| compound | space group | case | functional | cell volume per atom [A^3/atom] | experimental value |
|---|---|---|---|---|---|
| MgIn2Te4 | Ama2 | - | r2SCAN | 36.2 | - |
| Pd2Sn3 intermetallic | P63/mmc, no. 194 | under biaxial strain of -4.5% in the (10-10) plane | PBEsol | 20.5 | - |
| Ni6Al5Pb intermetallic | Cmmm, no. 65 | - | r2SCAN | 12.7 | - |
| AgPd2Zn intermetallic | Fm-3m, no. 225 | - | MACE-MPA-0 (machine-learned potential) | 15.7 | - |
| PbHgSTe | I-4m2 | - | SevenNet-l3i5 (machine-learned potential) | 28.7 | - |
| Co5Al intermetallic | P-62m, no. 189 | under biaxial strain of -1% in the (0001) plane | PBEsol | 10.6 | - |
| PtFe6Ni7 intermetallic | P4/mmm, no. 123 | at 1.5 GPa | EAM (force field) | 11.3 | - |
| C6H16ClIN2Zn | C2/c, no. 15 | at 2 GPa | r2SCAN+D4 | 9.4 | C6H16ClIN2Zn (C2/c) at ambient pressure: volume 10.90 Å³/atom (100 K, diffraction) |
| sodium tantalum fluoride (NaTaF6) | Fm-3m, no. 225 | under biaxial strain of +1% in the (111) plane | PBEsol | 18.9 | - |
| Cs2ZrI3Cl3 | Fmm2 | - | r2SCAN | 40.2 | - |
| Sn3Ge7Si2 | Cm, no. 8 | under biaxial strain of -2% in the (010) plane | GFN1-xTB (tight binding) | 25.2 | - |
| Al5WCo4 | P4/mmm | - | PBEsol | 12.0 | - |